First-principles data

[optB88-vdW] strontium calcium orthosilicate (P2₁/m), neutral interstitial Li (Liᵢ), 28 atoms per supercell, pure elements as reference (remark: doubtful: it includes the strain energy of another functional's geometry): defect formation enthalpy ΔHf = 1.26 eV
[N12] Cu₃Si₂ (R-3m), (0001) face, slab thickness = 9.8 Å: work function Φ = 4.62 eV
[DFT (PBEsol)] UIrAl (P-62m): total magnetic moment per atom = 0.55 Bohr magnetons per atom; vs expt.: saturation moment per atom = 0.32 μB (magnetization)
[r2SCAN meta-GGA] Tl₂HgSiSe₄ (I-42m): atomic volume = 27.7 Å³/atom
[DFT (PBEsol)] BaCeN₂ (P6₃/mmc), neutral Ce vacancy defect (VCe), 32 atoms per supercell, pure elements as reference: defect formation enthalpy ΔHf = 9.70 eV
[DFT (PBEsol)] SrCaSn (F-43m): effective mass of electrons = 0.44 m0
[DFT-LDA] BaSr₃Ir₂O₈ (Amm2): average DOS within approximately ±0.4 eV of the Fermi level = 0.466 states/eV per atom
[rev-vdW-DF2] BaCuSi (P4/nmm): average DOS within approximately ±0.2 eV of the Fermi level = 0.534 states/eV per atom
[PET-MAD-S 1.6 (machine-learned potential)] NaLi₂AsO₄ (Pmn2₁), (010) face, slab thickness = 10.4 Å: surface energy γ = 0.51 J/m^2
[DFT (PBEsol)] WGa₄ (Im-3m), neutral W vacancy defect (VW), supercell of 40 atoms, under tungsten-rich conditions: defect formation enthalpy ΔHf = 3.90 eV
[HSEsol] germanium diarsenide (Pbam), atomically thin sheet, 2 layers thick: CBM depth below vacuum = 3.94 eV
[PET-OMat-S (machine-learned potential)] Fe₂Co₃Ga (P-3m1) (remark: without LO-TO splitting): ω_max(Γ) = 267 cm⁻¹
[mBEEF] Ga₇P₃As₄ (Imm2), substitutional Sn on the Ga site (SnGa) (site 4 of 7), substituted fraction x = 1/14 (remark: doubtful: it includes the strain energy of another functional's geometry): substitutional energy = 2.03 eV
[DFT-LDA] In₂GeSTe₂ (P3m1), neutral In vacancy defect (VIn) (next to 3 S and 3 Te), supercell of 24 atoms: average DOS within approximately ±0.4 eV of the Fermi level = 0.309 states/eV per atom
[r2SCAN meta-GGA] NbVO₄ (Pmc2₁) (remark: doubtful: the cell and its end members may not have kept one structure): mixing enthalpy with respect to Pnma VO₂ and Pnma NbO₂ = -130.0 meV per atom
[HISS] P₂Se (P2₁/m): calculated widest band gap in the vicinity of the Fermi level = 0.806 eV, calculated electronic gap between occupied and empty levels = 0.806 eV
[r2SCAN meta-GGA] Ba3AuAg3, (100) film, about 11 Å thick (on the ordered crystal's own axes): work function Φ = 2.40 eV
[HSE06 hybrid DFT] PdNiSn₄ (P2₁/c), (010) face, slab thickness = 13.9 Å: work function Φ = 4.18 eV
[r2SCAN+SOC] MgHfZrAg (P4mm): calculated VBM–CBM gap = 0.00 eV
[r2SCAN meta-GGA] ZrTi2Fe3 (P4/mmm), (110) surface, 6.3 Å film (remark: doubtful): surface energy γ = 2.00 J/m^2
[r2SCAN+rVV10] TaWS₂Se₂ (P3m1): average DOS within approximately ±0.4 eV of the Fermi level = 0.348 states/eV per atom
[DFT (PBEsol)] Cs₃MnO₃ (P1), neutral O vacancy defect (VO) (site 3 of 3), supercell of 28 atoms: net spin magnetisation per cell = 0.000 μB, highest spin magnetic moment among all atomic sites = 3.090 μB
[r2SCAN-L] Mn₂CoGe (F-43m): average DOS within approximately ±0.4 eV of the Fermi level = 1.031 states/eV per atom, spin polarization around the Fermi energy = -44.60 %, highest spin magnetic moment among all atomic sites = 3.252 μB
[HSE06 hybrid DFT] NiAgCu₂Al₆ (Cm), neutral Al vacancy defect (VAl) (site 4 of 6), 30 atoms per supercell, pure elements as reference (remark: doubtful: it includes the strain energy of another functional's geometry): defect formation enthalpy ΔHf = 0.76 eV